erbium (Er) in Fm-3m, #225 | MACE-MPA-0 (machine-learned potential) | cell volume per atom 30.7 Å³ per atom; vs experimental value: Er (P63/mmc): volume = 30.50 Å³/atom (43 K, diffraction)
Nb2CN in Pmm2, #25, (100) biaxial strain, ε = -2% | SevenNet-l3i5 (machine-learned potential) | cell volume per atom 11.2 Å³ per atom
Nb3WO8 in P2/m, -1% uniaxial strain along [010] | PET-MAD-S 1.6 (machine-learned potential) | cell volume per atom 11.5 Å³ per atom
ordered Cd0.75Hg0.25S0.75Se0.25 in Pm, #6, uniaxial strain ε = +3% along [001] | SevenNet-l3i5 (machine-learned potential) | cell volume per atom 27.6 Å³ per atom
cadmium (Cd) in R-3m, #166 | DFT (r2SCAN) | cell volume per atom 21.7 Å³ per atom; vs experimental value: Cd (P63/mmc): volume = 21.59 Å³/atom (diffraction)
La2NiZnO6 in R-3, +3% uniaxial strain along [0001] | MACE-MPA-0 (machine-learned potential) | cell volume per atom 12.1 Å³ per atom
Sr3AsSb in Pm-3m, #221, at 2 gigapascals | revTPSS | cell volume per atom 37.3 Å³ per atom
TaRuNi2 in P4/mmm | DFT-PBE | cell volume per atom 13.2 Å³ per atom